Experiment gives CuScO2 (R-3m) a volume of 12.75 Å³/atom (diffraction). delafossite CuScO2 [R-3m] was studied in PET-OMat-S (machine-learned potential), where its atomic volume equals 13.1 Å³ per atom.
Experimentally, Ga2O3 (C2/m) at ambient pressure has a volume of 10.44 Å³/atom (273 K, diffraction). Within DFT-PBEsol, alpha-Ga2O3 [R-3c] (at 6 GPa) is found to have an atomic volume of 9.5 Å³ per atom.
Y2ZnHg [Fm-3m] was studied in DFT-PBEsol, where its atomic volume equals 23.4 Å³ per atom.
Ag2CuSn [I-4m2] was studied in DFT-r2SCAN, where its atomic volume equals 17.3 Å³ per atom.